Calculated properties

With HSEsol, we obtain for Pb$_7$Al$_{16}$CrSe$_{16}$S$_{16}$ [#3] (remark: with spin-orbit coupling) a formation energy ΔE$_{cp}$ relative to the most competing phases of 43 meV/atom.

With r²SCAN, we obtain for Sc$_2$Os [#227] a V/N of 19.2 Å³/atom.

With HSEsol, we obtain for ScAl4N5 [R3m] a magnetic moment of 0.00 μB/atom.

With r²SCAN+rVV10, we obtain for Cu$_3$Mg$_2$SbO$_6$ [#12] a V/N of 11.7 Å³/atom.

With r²SCAN, we obtain for MoSb2S [P-1] a V/N of 24.5 Å³/atom. As measured, MoSb2S (C2/m) has a volume of 23.48 Å³/atom (diffraction).

With r²SCAN, we obtain for a (210) slab of MgAl$_2$SnN$_4$ [#31] a surface energy σ of 1.96 J m⁻².

With r²SCAN, we obtain for Nb12As4O [I-42m] (no spin) a volumetric mass density of 8.43 g cm⁻³, a crystal binding energy relative to isolated atoms of 5.89 eV atom⁻¹ and a density of states at the Fermi level of 0.341 per eV per atom.

Calculations on TiAsTe$_4$ [#8] with r²SCAN+D4 yield a formation energy ΔE$_{cp}$ relative to the most competing phases of 31 meV/atom and a density of states at the Fermi level of 0.02 per eV per atom.